DFT results

LaY2Co4Ga2 (space group C2/m, #12), under uniaxial strain of +0.75% in the [001] direction / r2SCAN / a: 10.24 Å / b: 4.175 Å / lattice constant c: 8.063 Å / theoretical density: 6.795 g cm⁻³ / mean nearest-neighbor separation: 2.556 Å / shortest La–neighbor distance in the first coordination shell: 2.676 Å
CdS (space group R3m, #160), at a pressure of 6 GPa / HSE06 / a: 4.052 Å / lattice constant c: 29.68 Å / theoretical density: 5.117 g cm⁻³ / mean nearest-neighbor separation: 2.478 Å / shortest S–neighbor distance in the first coordination shell: 2.477 Å / maximum first-shell bond length around sulfur: 2.481 Å; vs lab value: CdS (hexagonal, P63mc) at ambient pressure: density 4.826 g/cm³ (single crystal, 298 K)
Rb2TeCl4Br2 (space group I4/mmm) / HSE06 / a: 7.510 Å / lattice constant c: 10.66 Å / theoretical density: 3.314 g cm⁻³ / mean nearest-neighbor separation: 2.841 Å / shortest Te–neighbor distance in the first coordination shell: 2.533 Å / maximum first-shell bond length around tellurium: 2.697 Å
C10H14N4NiO10 (space group P-1, #2) / rVV10 / a: 6.503 Å / b: 7.461 Å / lattice constant c: 8.399 Å / theoretical density: 1.854 g cm⁻³ / mean nearest-neighbor separation: 1.159 Å / shortest C–neighbor distance in the first coordination shell: 1.088 Å; vs lab value: a = 6.289, b = 8.31, c = 8.462 Å (296 K, X-ray diffraction, on the paper's own axes)
CdSnSTe (space group Cm, #8), at a pressure of 1.5 GPa / PBEsol / a: 14.08 Å / b: 8.240 Å / lattice constant c: 8.174 Å / theoretical density: 6.642 g cm⁻³ / mean nearest-neighbor separation: 2.810 Å / shortest S–neighbor distance in the first coordination shell: 2.686 Å
InGaPAs (space group Cm, #8) / r2SCAN / a: 13.61 Å / b: 4.087 Å / lattice constant c: 7.081 Å / theoretical density: 4.974 g cm⁻³ / mean nearest-neighbor separation: 2.445 Å / conventional unit-cell parameter β: 99.98 °
ZrMoSi2C4 (space group P3m1, #156), P3m1 site ordering, fraction of unlike pairs = 20% / r2SCAN / a: 3.208 Å / lattice constant c: 11.08 Å / theoretical density: 4.897 g cm⁻³ / mean nearest-neighbor separation: 1.947 Å
Ta4VWMn2 (space group P4/mmm), +2% biaxial strain in the (001) plane / r2SCAN / a: 3.174 Å / lattice constant c: 12.42 Å / theoretical density: 14.18 g cm⁻³ / mean nearest-neighbor separation: 2.713 Å / shortest Mn–neighbor distance in the first coordination shell: 2.695 Å / maximum first-shell bond length around manganese: 2.700 Å
PdPtBi2O8 (space group P2/m), -0.5% biaxial strain in the (100) plane / PBEsol (remark: doubtful: the cell may not be fully relaxed) / a: 4.820 Å / theoretical density: 9.130 g cm⁻³ / mean nearest-neighbor separation: 2.026 Å / shortest O–neighbor distance in the first coordination shell: 1.965 Å / maximum first-shell bond length around oxygen: 2.397 Å
CuGa3As2Se2 (space group P-4m2) / r2SCAN / a: 3.980 Å / lattice constant c: 11.27 Å / theoretical density: 5.404 g cm⁻³ / mean nearest-neighbor separation: 2.427 Å
TiNiCu2 (space group P21/m) / r2SCAN / a: 5.101 Å / b: 3.769 Å / lattice constant c: 5.546 Å / theoretical density: 7.842 g cm⁻³ / mean nearest-neighbor separation: 2.461 Å / conventional unit-cell parameter β: 111.9 °
TaVIr2 (space group P4/mmm, #123), P4/mmm site ordering, fraction of unlike pairs = 0% / r2SCAN / a: 2.824 Å / lattice constant c: 7.412 Å / theoretical density: 17.31 g cm⁻³ / mean nearest-neighbor separation: 2.675 Å
Ca3W2N6 (space group I4/mmm, #139) / r2SCAN / a: 3.893 Å / lattice constant c: 19.73 Å / theoretical density: 6.351 g cm⁻³ / mean nearest-neighbor separation: 2.051 Å / shortest W–neighbor distance in the first coordination shell: 1.813 Å / maximum first-shell bond length around tungsten: 1.988 Å
La4Pt2Pd2As3P (space group C2), +1% biaxial strain in the (001) plane / r2SCAN / a: 8.784 Å / b: 15.21 Å / lattice constant c: 9.174 Å / theoretical density: 8.729 g cm⁻³ / mean nearest-neighbor separation: 2.722 Å / shortest As–neighbor distance in the first coordination shell: 2.552 Å
Cr2AlInSe6 (space group Cm, #8), nonmagnetic calculation / r2SCAN+rVV10 / a: 17.48 Å / b: 3.630 Å / lattice constant c: 6.636 Å / theoretical density: 5.723 g cm⁻³ / mean nearest-neighbor separation: 2.427 Å
CdZr3O (space group Cmcm) / r2SCAN / a: 3.382 Å / b: 11.61 Å / lattice constant c: 9.283 Å / theoretical density: 7.327 g cm⁻³ / mean nearest-neighbor separation: 2.421 Å
Ruddlesden–Popper Sr4Cr3O10, +1.6% equibiaxial strain in (001) / r2SCAN (remark: not the ground state) / a: 3.899 Å / lattice constant c: 27.20 Å / theoretical density: 5.355 g cm⁻³ / mean nearest-neighbor separation: 2.065 Å / shortest O–neighbor distance in the first coordination shell: 1.833 Å / maximum first-shell bond length around oxygen: 1.950 Å
Ta7V (space group Pmmm, #47), +1.6% equibiaxial strain in (100) / r2SCAN / a: 3.209 Å / b: 4.720 Å / lattice constant c: 9.395 Å / theoretical density: 15.38 g cm⁻³ / mean nearest-neighbor separation: 2.802 Å / shortest V–neighbor distance in the first coordination shell: 2.741 Å
CaBi2O6 (space group P-31m, #162) / r2SCAN / a: 5.549 Å / lattice constant c: 5.004 Å / theoretical density: 6.894 g cm⁻³ / mean nearest-neighbor separation: 2.150 Å
Lu3ScSb4 (space group Pm-3m, #221), under uniaxial strain of -1.5% in the [111] direction / r2SCAN / a: 6.025 Å / theoretical density: 8.027 g cm⁻³ / mean nearest-neighbor separation: 3.012 Å / shortest Sc–neighbor distance in the first coordination shell: 3.012 Å / maximum first-shell bond length around scandium: 3.012 Å / mean ε_trans: 0.569 %
BeHg4Te5 (space group I-4, #82), +1.6% equibiaxial strain in (001) / r2SCAN / a: 10.23 Å / lattice constant c: 6.269 Å / theoretical density: 7.342 g cm⁻³ / mean nearest-neighbor separation: 2.662 Å / shortest Te–neighbor distance in the first coordination shell: 2.482 Å / maximum first-shell bond length around tellurium: 2.843 Å
Ti3Cu4 (space group I4/mmm, #139), -1.2% equibiaxial strain in (001) / r2SCAN / a: 3.079 Å / lattice constant c: 20.07 Å / theoretical density: 6.943 g cm⁻³ / mean nearest-neighbor separation: 2.561 Å / shortest Ti–neighbor distance in the first coordination shell: 2.602 Å / maximum first-shell bond length around titanium: 3.188 Å; vs lab value: unstrained Ti3Cu4 (Ti3Cu4 type, I4/mmm): a = 3.126 Å
Mg2Si (space group Pnma), +0.8% uniaxial strain along [001] / r2SCAN / a: 6.987 Å / b: 4.173 Å / lattice constant c: 8.044 Å / theoretical density: 2.172 g cm⁻³ / mean nearest-neighbor separation: 2.695 Å / shortest Si–neighbor distance in the first coordination shell: 2.643 Å; vs lab value: unstrained Mg2Si (Fm-3m): density 1.99 g/cm³ (300 K)
AuAg8 (space group I4/mmm), +1% biaxial strain in the (001) plane / r2SCAN / a: 8.822 Å / lattice constant c: 4.033 Å / theoretical density: 11.22 g cm⁻³ / mean nearest-neighbor separation: 2.894 Å / shortest Ag–neighbor distance in the first coordination shell: 2.894 Å / maximum first-shell bond length around silver: 2.943 Å